In the lab, BeO (bromellite (wurtzite type), P63mc) shows a refractive index of 1.719 (at 589 nm).
Q: What does WC give for β-BeO?
A: The onset of strong absorption (10 per μm) is 7.653 eV, the reflectance at 589 nm is 7.331 %, the refractive index at 589 nm is 1.743, the extinction coefficient at 589 nm is 0.000, the refractive index at 193 nm is 1.946 and the extinction coefficient at 193 nm is 0.000.

Q: What does DFT (r2SCAN) give for tetragonal CaSiN2 (P4/nmm, #129)?
A: The onset of strong absorption (10 per μm) is 3.697 eV, the reflectance at 589 nm is 15.95 %, the refractive index at 589 nm is 2.329, the extinction coefficient at 589 nm is 0.022, the refractive index at 193 nm is 2.612 and the extinction coefficient at 193 nm is 0.884.

Q: What does DD-RSH-CAM give for trigonal cobalt chloride CoCl3 (P-31m, #162)?
A: The onset of strong absorption (10 per μm) is 4.626 eV, the reflectance at 589 nm is 13.07 %, the refractive index at 589 nm is 2.132, the extinction coefficient at 589 nm is 0.000, the refractive index at 193 nm is 2.293 and the extinction coefficient at 193 nm is 1.522.

Task: estimate the hybrid DFT (HSE06) result for Sn2BiScSe2S3 (Cm).
Answer: onset of strong absorption (10 per μm) 1.274 eV, reflectance at 589 nm 52.38 %, refractive index at 589 nm 4.898, extinction coefficient at 589 nm 2.522, refractive index at 193 nm 1.021 and extinction coefficient at 193 nm 1.980

Q: What does DFT (r2SCAN) give for monoclinic Bi2InO4F (C2/m, #12) (ε_biax = -1.6% in the (001) plane)?
A: The onset of strong absorption (10 per μm) is 3.855 eV, the reflectance at 589 nm is 17.68 %, the refractive index at 589 nm is 2.451, the extinction coefficient at 589 nm is 0.000, the refractive index at 193 nm is 2.445 and the extinction coefficient at 193 nm is 1.369.

Task: estimate the DFT-PBEsol result for rhombohedral lead hafnium sulfide PbHfS3 (R-3, #148) (in the unit cell of BaHfS3).
Answer: onset of strong absorption (10 per μm) 2.017 eV, reflectance at 589 nm 40.16 %, refractive index at 589 nm 4.353, extinction coefficient at 589 nm 0.667, refractive index at 193 nm 1.810 and extinction coefficient at 193 nm 1.754

Q: What does DFT-PBEsol give for stannite Cu2ZnSiS4 (I-42m, #121) (ε_biax = -1.6% in the (110) plane)?
A: The onset of strong absorption (10 per μm) is 2.611 eV, the reflectance at 589 nm is 27.84 %, the refractive index at 589 nm is 3.224, the extinction coefficient at 589 nm is 0.174, the refractive index at 193 nm is 2.454 and the extinction coefficient at 193 nm is 1.797.

Task: estimate the DFT (r2SCAN) result for orthorhombic Zn2Cd2S2SeTe (Ama2, #40).
Answer: onset of strong absorption (10 per μm) 2.965 eV, reflectance at 589 nm 21.60 %, refractive index at 589 nm 2.730, extinction coefficient at 589 nm 0.127, refractive index at 193 nm 1.946 and extinction coefficient at 193 nm 1.919

Q: What does AM05 give for orthorhombic ZnGaNO (Pca2_1, #29)?
A: The onset of strong absorption (10 per μm) is 3.158 eV, the refractive index at 589 nm is 2.299, the refractive index at 193 nm is 2.306 and the extinction coefficient at 193 nm is 0.969.

Experimentally, S (Fddd) has a refractive index of 2.038 (native sulphur).
Task: estimate the HLE17 result for orthorhombic S (Cmcm, #63).
Answer: onset of strong absorption (10 per μm) 1.993 eV, reflectance at 589 nm 32.48 %, refractive index at 589 nm 3.495, extinction coefficient at 589 nm 0.707, refractive index at 193 nm 1.549 and extinction coefficient at 193 nm 0.173

Task: estimate the hybrid DFT (HSE06) result for monoclinic Cu2HfSSe2 (C2/m, #12).
Answer: onset of strong absorption (10 per μm) 2.375 eV, reflectance at 589 nm 30.36 %, refractive index at 589 nm 3.434, extinction coefficient at 589 nm 0.253, refractive index at 193 nm 2.392 and extinction coefficient at 193 nm 1.642

Q: What does revTPSS give for orthorhombic In4AlP3As2 (Imm2, #44)?
A: The onset of strong absorption (10 per μm) is 2.073 eV, the reflectance at 589 nm is 37.14 %, the refractive index at 589 nm is 4.055, the extinction coefficient at 589 nm is 0.499, the refractive index at 193 nm is 1.228 and the extinction coefficient at 193 nm is 2.501.

Task: estimate the EV93 result for tetragonal Pb2Zn2SeTe3 (P-4m2, #115).
Answer: onset of strong absorption (10 per μm) 1.738 eV, reflectance at 589 nm 36.69 %, refractive index at 589 nm 3.855, extinction coefficient at 589 nm 0.886, refractive index at 193 nm 1.437 and extinction coefficient at 193 nm 1.743

Q: What does rev-vdW-DF2 give for trigonal BiSF (P3m1, #156)?
A: The onset of strong absorption (10 per μm) is 2.418 eV, the reflectance at 589 nm is 30.86 %, the refractive index at 589 nm is 3.487, the extinction coefficient at 589 nm is 0.206, the refractive index at 193 nm is 1.006 and the extinction coefficient at 193 nm is 2.341.

Q: What does DFT (r2SCAN) give for BeCaO2 (I-42d) (+1.5% biaxial strain in the (001) plane)?
A: The onset of strong absorption (10 per μm) is 6.158 eV, the reflectance at 589 nm is 9.273 %, the refractive index at 589 nm is 1.876, the extinction coefficient at 589 nm is 0.000, the refractive index at 193 nm is 2.569 and the extinction coefficient at 193 nm is 0.366.

Measurements on LaAlO3 (R-3c) find a refractive index of 2 (at 1240 nm, spectroscopic ellipsometry).
Task: estimate the hybrid DFT (HSE06) result for rhombohedral perovskite LaAlO3.
Answer: onset of strong absorption (10 per μm) 6.219 eV, reflectance at 589 nm 11.63 %, refractive index at 589 nm 2.035, extinction coefficient at 589 nm 0.000, refractive index at 193 nm 2.710 and extinction coefficient at 193 nm 0.269